DFT results

Crystal  Space group  Case  measured  Functional  Remark  Result
tetragonal Ga<sub>3</sub>Co<sub>4</sub>Mg  P4/mmm  -  -  HSE06  -  calculated band gap 0.00 eV
monoclinic Pt<sub>8</sub>Co<sub>2</sub>Mn  C2/m  under biaxial strain of -1% in the (100) plane  -  PBEsol  -  density of states within about 0.4 eV of the Fermi level 1.134 states/eV per atom; spin polarisation near the Fermi level -15.85 %; largest spin moment on one atom 3.509 μB; energy relative to the unstrained cell 3.030 meV/atom; mean in-plane stress, positive in tension -3.498 GPa
trigonal Sn<sub>2</sub>Pb<sub>3</sub>MgSe<sub>6</sub>  P3m1  under uniaxial strain of +2% in the [11-20] direction  -  LDA  -  energy relative to the unstrained cell 2.118 meV/atom; uniaxial stress, positive in tension 1.334 GPa
tetragonal RuNb<sub>5</sub>  P4/mmm  under biaxial strain of +2% in the (001) plane  -  r²SCAN  -  lattice constant a 3.304 Å; lattice constant c 9.648 Å; density 8.918 g/cm³; mean distance to the nearest neighbour 2.826 Å; shortest distance from Ru to its first shell of neighbours 2.802 Å; longest distance from Ru to its first shell of neighbours 2.802 Å
trigonal SnHf<sub>2</sub>S<sub>4</sub>Te<sub>2</sub>  P3m1  under biaxial strain of -2.4% in the (0001) plane  -  r2SCAN+D3(BJ)  -  density of states within about 0.2 eV of the Fermi level 0.255 states/eV per atom; energy relative to the unstrained cell 14.01 meV/atom; mean in-plane stress, positive in tension -3.645 GPa
rhombohedral Ag<sub>3</sub>RhBa<sub>4</sub>  R-3m  -  -  PBEsol  -  lowest optical phonon at the zone centre (negative if imaginary) 35.81 cm⁻¹
tetragonal Al<sub>7</sub>PSb<sub>6</sub>  I-4m2  -  -  PET-OMat-S (machine-learned potential)  -  shear modulus (Hill average) 28.95 GPa; Young's modulus (Hill average) 73.24 GPa; elastic constant C11 96.47 GPa; elastic constant C12 21.40 GPa; elastic constant C13 39.07 GPa; elastic constant C33 75.48 GPa
monoclinic Nb<sub>2</sub>FeS<sub>6</sub>  Cm  under uniaxial strain of -1.6% in the [010] direction  -  r2SCAN+D3(BJ)  doubtful: two programs disagree under rVV10  hole mass (harmonic mean over directions) 3.363 m_e
trigonal Ba<sub>3</sub>OS<sub>2</sub>  P-3m1  P3m1-type order, 33% pairs of dissimilar atoms  -  PBEsol+D3  doubtful: it includes the strain energy of another functional's geometry  energy relative to the P-3m1 order with 33% unlike pairs 0.008 meV/atom
monoclinic ZnAg<sub>2</sub>SiSe<sub>2</sub>Te<sub>2</sub>  C2  under uniaxial strain of -1% in the [100] direction  -  HSE06  -  calculated band gap 1.22 eV
rutile TiO2  P42/mnm  -  volume 10.41 Å³/atom (diffraction)  GFN1-xTB (tight binding)  -  volume 9.3 Å³ per atom
rhombohedral GdNaSe<sub>2</sub>  R-3m  -  -  PBEsol  -  volume 25.4 Å³ per atom
Ba8LaYN10  P4  -  -  r²SCAN  -  density of states within about 0.4 eV of the Fermi level 0.980 states/eV per atom
cubic AlAu  P2<sub>1</sub>3  -  -  PET-OMAD-S (machine-learned potential)  doubtful: the cell is unstable against strain in DFT  elastic constant C11 66.90 GPa; elastic constant C12 120.8 GPa; elastic constant C44 -5.06 GPa
tetradymite-type Sb2SeTe2  R-3m  -1% biaxial strain in the (11-20) plane  unstrained Sb2SeTe2 (R-3m): volume 30.32 Å³/atom (302 K, diffraction)  PET-OMAD-S+D3(BJ) (machine-learned potential)  -  volume 27.7 Å³ per atom
orthorhombic Pd<sub>4</sub>RuFe<sub>5</sub>  Cmmm  -  -  PBEsol  -  net moment 1.45 μB per atom
monoclinic NiCo<sub>2</sub>Ru  Cm  at 8 GPa  -  PBEsol  -  density of states within about 0.2 eV of the Fermi level 1.457 states/eV per atom; mean Fermi velocity 2.436 10⁵ m/s; spin polarisation near the Fermi level -7.10 %; largest spin moment on one atom 1.103 μB
tetragonal Pt<sub>3</sub>LaGe  P4mm  -  -  PBEsol+U  -  volume 18.9 Å³ per atom
monoclinic Bi<sub>2</sub>La<sub>8</sub>Te<sub>4</sub>SeS  C2/m  -  -  HSE06  -  energy of formation -1.79 eV per atom
triclinic C<sub>8</sub>H<sub>26</sub>Al<sub>2</sub>N<sub>4</sub>  P-1  at 3 GPa  -  r2SCAN+D3(BJ)  -  mean electron mass 1.23 electron masses
monoclinic C<sub>6</sub>H<sub>4</sub>BrNO  P2<sub>1</sub>  at 3 GPa  -  HSE06+D3(BJ)  -  calculated band gap 2.30 eV
tetragonal In<sub>2</sub>NiIr<sub>2</sub>CrTi<sub>2</sub>  P-4m2  -  -  r²SCAN  doubtful  elastic constant C44 89.81 GPa; largest spin moment on one atom 3.371 μB; orbital moment of the most magnetic element 0.004 μB
Nb6MoRu  I4/mmm  -  -  r²SCAN  -  density of states within about 0.2 eV of the Fermi level 0.618 states/eV per atom
VMo8  I4/mmm  +0.8% biaxial strain in the (001) plane  -  r²SCAN  -  volume 15.5 Å³ per atom